Compound	Symmetry	System	Method	Remark	Maximum zone-center phonon frequency (no LO-TO splitting) [cm-1]	measured
Zr3Se4TeS	Cm	-	r2SCAN+rVV10	without LO-TO splitting	293	-
CF5NS2	P-1	at 1 GPa	HSE06+D3(BJ)	without LO-TO splitting	2015	-
AuCu5	P-62m	-	r²SCAN	without LO-TO splitting	228	-
SrZnB2O5	C2	-	r2SCAN+D4	without LO-TO splitting	1368	-
InSbO3	R3m	under 4.5 GPa	GGA-PBEsol	without LO-TO splitting	697	-
Ti3CN2	P-3m1	-	PET-OMAD-S (machine-learned potential)	without LO-TO splitting	676	-
LuOBr	P4/nmm	-	r²SCAN	without LO-TO splitting	581	-
Pt2Cu3	C2/m	-	GGA-PBEsol	without LO-TO splitting	220	-
MoWTi2Si4	Pmm2	-	GGA-PBEsol	without LO-TO splitting	426	-
Ti2InC	P63/mmc	-2.25% uniaxial strain along [0001], other dimensions held	HSE	without LO-TO splitting	660	-
Tl2BaSn2Te4	C2/m	-	GGA-PBEsol	without LO-TO splitting	144	-
Heusler TiNi2In	-	-	HSE	without LO-TO splitting	223	-
K2Na2GeO4	C2/m	-	r2SCAN+D3(BJ)	without LO-TO splitting	563	-
SrNiSi	P4/nmm	-1% biaxial strain in the (001) plane	HSE	without LO-TO splitting	359	-
SrZnSeO5	C2/c	fixed SrZnTeO5 cell	GGA-PBEsol	without LO-TO splitting	616	-
SrGeO3	Pm-3m	under 10 GPa	GGA-PBEsol	without LO-TO splitting	680	-
WMoRu4Cu2	Amm2	-	GGA-PBEsol	without LO-TO splitting	253	-
Ru	-	uniaxial [11-20] strain of +3%, laterally clamped	EAM (force field)	without LO-TO splitting	331	-
MoRu	Pmma	-	HSE	without LO-TO splitting	206	-
Sn3Pb3Si2	P3m1	biaxial ε∥ = +1%, (0001) plane	GGA-PBEsol	without LO-TO splitting	396	-
Ca3AuAl3Si2	P-62m	-	GGA-PBEsol	without LO-TO splitting	312	-
Sc2SnTe4	Cmmm	-	GGA-PBEsol	without LO-TO splitting	210	-
pyrite-type PtN2	-	uniaxial strain ε = -1.5% along [001]	r²SCAN	without LO-TO splitting	917	unstrained PtN2 (Pa-3): highest zone-centre phonon = 892 cm⁻¹ (Raman)
CaMg5P4	P-3m1	+0.8% biaxial strain in the (0001) plane	SevenNet-l3i5+D3(BJ) (machine-learned potential)	without LO-TO splitting	309	-
monoclinic HfMo2O8	C2/c	uniaxial strain ε = -1.5% along [100]	r²SCAN	without LO-TO splitting	1029	-
1T-TiTe2	P-3m1	+4.5% shear strain between [1-100] and [11-20]	LDA	without LO-TO splitting	279	-
SnZr3STe7	P3m1	-2.4% biaxial strain in the (0001) plane	r2SCAN+rVV10	without LO-TO splitting	283	-
TiAl2	Cmmm	-	r²SCAN	without LO-TO splitting	362	-
Bi3AlTe6	R3m	-	r2SCAN+D3(BJ)	without LO-TO splitting	265	-
Ga2At3	I41/amd	-	LDA	without LO-TO splitting	128	-
Ba2IrAuN	P4/mmm	-	HSE	without LO-TO splitting	821	-
Mg2Sc2Cu	I4/mmm	-1.5% uniaxial strain along [100], other dimensions held	SevenNet-0 (machine-learned potential)	without LO-TO splitting	215	-